DFT results

At the PET-OMAD-S (machine-learned potential) level, Ga₆As [R-3m, No. 166] (remark: without LO-TO splitting) shows a highest zone-center phonon frequency of 275 cm-1.
At the vdW-DF-C09 level, ordered NbAs₀.₅P₀.₅ [Imm2, No. 44] (biaxially strained by +0.8% in the (001) plane) shows an energy relative to the unstrained cell of 2.201 meV/atom and a mean in-plane stress, positive in tension of 2.716 GPa.
According to optB88-vdW, GeSi₂O₆ [C222, No. 21] ([100] axis strained uniaxially by +2%) has a computed smallest direct gap of 4.552 eV.
According to r2SCAN meta-GGA, a sheet of ZrTiAs2Br2 (remark: doubtful) has a density of states within about 0.2 eV of the Fermi level of 0.320 states/eV per atom.
According to PET-OMat-S (machine-learned potential), Co₃B [P-3m1, No. 164] has a shear modulus (Hill average) of 62.73 GPa, a Young's modulus (Hill average) of 170.0 GPa, an elastic constant C11 of 241.4 GPa, an elastic constant C12 of 131.0 GPa, an elastic constant C13 of 190.9 GPa and an elastic constant C33 of 339.4 GPa. When Co3B (amorphous) is measured, the Young's modulus is 176.5 GPa (293 K).
According to SevenNet-l3i5 (machine-learned potential), VZrSr₂S₆ [P-3m1, No. 164] has a formation energy of -1.46 eV/atom.
According to MEAM (force field), Ni₉Fe₂Mn [Cmmm, No. 65] has a shear modulus (Hill average) of 84.26 GPa and a Young's modulus (Hill average) of 219.1 GPa.
According to DFT-LDA, ordered Sc₀.₅Ga₀.₅N [P3m1, No. 156] ([11-20], [0001] shear strain component = +1.8%) has a computed smallest direct gap of 2.399 eV.
According to RPBE, NaH [Fm-3m, No. 225] has a volume of 14.9 Å³/atom. In the lab, it shows a volume of 14.53 Å³/atom (diffraction).
According to GGA-PBEsol, ordered InP₀.₅As₀.₅ [Pm, No. 6] (biaxially strained by +1% in the (001) plane) has an energy relative to the unstrained cell of 1.945 meV/atom and a mean in-plane stress, positive in tension of 1.155 GPa.
According to DFT-LDA, InSc₂Y₃Sb₆ [P3m1, No. 156] has a density of states within about 0.4 eV of the Fermi level of 0.362 states/eV per atom.
At the PBEsol+D3 level, a two-dimensional crystal of CdBr₂ shows a mean in-plane Young's modulus of the sheet of 30.42 N/m.
According to MACE-MPA-0 (machine-learned potential), Li5MoNAs2 [P4/mmm] (remark: without LO-TO splitting) has a highest zone-center phonon frequency of 622 cm-1.
According to revTPSS, Mo [Im-3m, No. 229] has a bulk modulus of 284 GPa. When it is measured, the bulk modulus is 262.6 GPa (298 K, ultrasonic pulse superposition).
At the DFT-LDA level, WS2 [P63/mmc] (-1.5% uniaxial strain along [1-100]) shows a hole mass (harmonic mean over directions) of 0.651 m_e. Experiment gives WS2 (single layer, P63/mmc) a hole mass of 0.39 m_e (monolayer, film, 300 K, parabolic fit of ARPES bands).
At the MACE-MPA-0 (machine-learned potential) level, ZrMn₂GeO₆ [R3, No. 146] shows a bulk modulus of 168 GPa.